Simulation summary

(1 0 0)-oriented NbO4Ti surface in #119, 3.9 Å thick / RPBE / density of states within about 0.2 eV of the Fermi level 0.360 states/eV per atom
(11-20)-oriented NiAs-type MnSb surface, 8.2 Å thick / SevenNet-0 (machine-learned potential) / surface energy 0.88 J/m²
HfTiO4 in I-4m2, (100) surface, 3.9 Å film / PBEsol / ionization potential 7.22 eV
S in #221 / r2SCAN / volume 17.0 Å³ per atom [observed: S (Fddd): volume = 25.32 Å³/atom (diffraction)]
TiGeSi in Fdd2 / PBEsol / density of states within about 0.4 eV of the Fermi level 0.352 states/eV per atom
C5Nb2TaW3 in #8 / PBEsol / volume 11.4 Å³ per atom
(11-20)-oriented 2H-AgAlO2 surface, 5.8 Å thick / PBEsol / electron affinity 3.80 eV
(1 1 0)-oriented CsCl-type IRb surface in #221, 15.4 Å thick / PBEsol+D3 / ionization potential 4.76 eV [observed: IRb (Fm-3m): ionisation energy = 7.3 eV (photoemission threshold)]
AgRu in #187 / PBE / formation energy 0.59 eV per atom
(1 1 0)-oriented half-Heusler AuScSn surface in #216, 6.9 Å thick / LAK / work function 4.35 eV
1T-HfSe2 in #164, free-standing 2D crystal, number of layers: 2 / PBE+D3(BJ) / computed smallest direct gap 1.414 eV [observed: bulk HfSe2 (1T, P-3m1): smallest direct gap = 2.02 eV (reflectivity)]
MoSe2, free-standing 2D crystal / r2SCAN / electron affinity 3.82 eV
C5GeSi3Sn in #20 / GFN1-xTB (tight binding) / bulk modulus 190 GPa
(1 1 0)-oriented AlGaMn2 surface in #47, 6.5 Å thick / PBE / density of states at the Fermi level 0.723 states/eV per atom / spin polarisation near the Fermi level -34.53 % / largest spin moment on one atom 2.919 μB
Ge2W in #139 / PBE / volume 15.6 Å³ per atom
HfS2Te in #11 / optB88-vdW (remark: doubtful: it includes the strain energy of another functional's geometry) / formation energy -1.22 eV per atom
Mo4S6SeTe, free-standing 2D crystal / PBEsol (remark: doubtful) / electron affinity 4.12 eV
AgBi2CuLi4 in #160 / r2SCAN (remark: doubtful) / density of states within about 0.4 eV of the Fermi level 0.056 states/eV per atom
Br2Ni in #166, free-standing 2D crystal, 1-layer slab / r²SCAN+rVV10 / formation energy -0.85 eV per atom
Sn, (111)-oriented film, thickness ≈ 8 Å, Ag substituted for the outermost Sn / r2SCAN / work function 4.15 eV
(11-20)-oriented C2SiSn surface in #156, 6.7 Å thick / PBE / mean distance to the nearest neighbour 1.936 Å / distance between the film's outermost nuclei 5.852 Å / shortest distance between two atoms 1.779 Å
B8Fe4NiPd3 in #8 / revPBE (remark: doubtful) / density of states within about 0.4 eV of the Fermi level 0.395 states/eV per atom
Br2Cl3K5 in #12 / HSE06@PBE / computed widest gap near the Fermi level 5.670 eV / computed gap between filled and empty levels 5.670 eV
As2GaIn3Sb2 in #8 / PBEsol / bulk modulus 52 GPa